Computed values

## Eu2Au2Al (P4/mbm)
PBE+U results
lattice parameter a: 7.721 Å
lattice parameter c: 4.394 Å

## In3GaN4 (Pm), +1% biaxial strain in the (001) plane
PET-OMAD-S (machine-learned potential) results
energy relative to the unstrained structure: 2.096 meV/atom
average in-plane stress (σ_xx + σ_yy)/2 (tensile > 0): 2.314 GPa

## GeSi5N8 (I-4), +2% biaxial strain parallel to (110)
DFT-PBEsol results
remark: doubtful
hole effective mass (harmonic mean over directions): 1.310 m_e

## Pb2Si3C3Sn2 (P3m1)
DFT-r2SCAN results
density of states within about 0.2 eV of the Fermi energy: 0.340 states/eV per atom

## Cs4Au6S5 (P31m), -1.5% axial strain in the [11-20] direction
HSE06@PBE results
computed band-gap energy: 3.12 eV

## Cu2NiAl (F-43m), at 10 GPa
DFT-PBEsol results
V/N: 11.1 Å³ per atom

## Ti2HgC2 (P4mm)
DFT-PBE results
lattice parameter a: 4.009 Å
lattice parameter c: 5.352 Å
ρ: 6.184 g/cm³
average nearest-neighbour interatomic distance: 2.108 Å
min. Hg–1NN distance: 2.229 Å
maximum distance from Hg to its first-shell neighbors: 2.229 Å

## Pt5NiGe3Si (Amm2)
DFT-PBEsol results
lattice parameter a: 7.365 Å
unit cell dimension b: 3.463 Å
lattice parameter c: 11.95 Å
ρ: 13.96 g/cm³
average nearest-neighbour interatomic distance: 2.466 Å
min. Ge–1NN distance: 2.468 Å

## tetragonal CsO2, at 6 GPa
MACE-MPA-0 (machine-learned potential) results
remark: without LO-TO splitting
ω_max(Γ): 1206 1/cm
expt.: CsO2 (I4/mmm) at ambient pressure: highest zone-centre phonon 1134 cm⁻¹ (powder, 295 K, Raman)

## InGaN2 (R3m)
HSE06@PBE results
computed band-gap energy: 1.18 eV
expt.: In0.5Ga0.5N (alloy, wurtzite, P63mc): band gap 1.75 eV (film, 295 K, optical absorption)

## Sr2ZrTiO6 (I4/m)
DFT-PBE results
heat of formation: -3.21 eV/atom

## Ba2VTeO6 (R-3m)
PBE+U results
V/N: 15.0 Å³ per atom

## Hf4CP3 (Pmmm)
DFT (LDA) results
density of states within about 0.2 eV of the Fermi energy: 0.371 states/eV per atom

## Mg3ZnO4 (Cmmm)
DFT-PBEsol results
E − E(R-3m): -0.99 meV/atom

## ZrSi5C6 (P3m1)
DFT-PBE results
remark: doubtful
mean high-frequency relative permittivity: 10.60
orientationally averaged refractive index in the long-wavelength limit: 3.255

## RuFe2Ni (P4/mmm), at 20 GPa
MACE-MPA-0 (machine-learned potential) results
V/N: 11.3 Å³ per atom

## WReS4 (P-3m1)
BLYP results
remark: doubtful
density of states within about 0.4 eV of the Fermi energy: 0.448 states/eV per atom

## TaTi2C2Si (P3m1)
DFT-PBEsol results
density of states within about 0.4 eV of the Fermi energy: 0.328 states/eV per atom

## rutile NiF2 (P42/mnm)
PET-OMat-S (machine-learned potential) results
remark: not the ground state
lowest zone-centre optic mode frequency (negative when imaginary): 88.49 1/cm

## rutile VO2 (P42/mnm), -2.4% uniaxial strain along [001]
DFT-PBE results
density of states within about 0.2 eV of the Fermi energy: 0.515 states/eV per atom
spin polarisation of the electronic states near the Fermi level: 85.15 %
maximum spin magnetic moment on a single atom: 1.027 μB
energy relative to the unstrained structure: 7.013 meV/atom
uniaxial stress σ (positive in tension): -9.125 GPa

## InAlNSb (P3m1)
PET-OMat-S (machine-learned potential) results
Hill-averaged shear modulus G_H: 18.80 GPa
VRH-averaged elastic modulus E: 51.40 GPa
single-crystal elastic constant C11: 86.69 GPa
single-crystal elastic constant C12: 58.68 GPa
single-crystal elastic constant C13: 40.69 GPa
single-crystal elastic constant C33: 130.6 GPa

## ZrTiO4 (P-4m2)
DFT-PBE results
computed direct band gap: 2.473 eV
expt.: ZrTiO4 (alloy, Pbcn): band gap 3.65 eV (diffuse reflectance at room temperature)

## GeSiO4 (C2), -0.75% axial strain in the [100] direction
DFT-PBE results
remark: doubtful
hole effective mass (harmonic mean over directions): 4.426 m_e

## LaNbSe4 (P-4m2), at 1.5 GPa
DFT-PBEsol results
density of states within about 0.2 eV of the Fermi energy: 0.313 states/eV per atom

## Cu3VO4 (I-42m), at 4 GPa
DFT-PBE results
V/N: 11.6 Å³ per atom

## AgSn (P3m1)
WC+SOC results
remark: doubtful
density of states within about 0.2 eV of the Fermi energy: 0.429 states/eV per atom
⟨v_F⟩: 8.919 10⁵ m/s

## In4Ga2P3As3 (Cm), +2% axial strain along [001] at fixed cross-section
DFT-r2SCAN results
energy relative to the unstrained structure: 3.048 meV/atom
uniaxial stress σ (positive in tension): 1.990 GPa

## Ba2TiVS6 (P-3m1), -2% biaxial strain parallel to (0001)
DFT-r2SCAN results
magnetization M: 0.07 Bohr magnetons per atom

## FeCo2PtB4 (Pm)
DFT-PBEsol results
heat of formation: -0.33 eV/atom

## Al2NP (R3m), +1.2% biaxial strain parallel to (0001)
DFT-PBEsol results
remark: without LO-TO splitting
ω_max(Γ): 640 1/cm

## CuPt-ordered Ga2PAs, -0.75% biaxial strain parallel to (11-20)
HSE06@PBE results
computed band-gap energy: 1.81 eV
expt.: unstrained Ga2PAs (alloy, F-43m): band gap 2.0 eV (300 K)

## Pb2NbZrO6 (P4/mmm), -3% biaxial strain parallel to (001)
DFT-PBE results
density of states within about 0.2 eV of the Fermi energy: 0.346 states/eV per atom
energy relative to the unstrained structure: 29.21 meV/atom
average in-plane stress (σ_xx + σ_yy)/2 (tensile > 0): -11.62 GPa